{"compound": "NiAs-type PtSb", "space_group": "P63/mmc", "system": "+1% biaxial strain in the (11-20) plane", "method": "PET-OMAD-S (machine-learned potential)", "atomic volume [A^3/atom]": 20.7, "experiment": "unstrained PtSb (P63/mmc): volume = 20.20 Å³/atom (diffraction)"}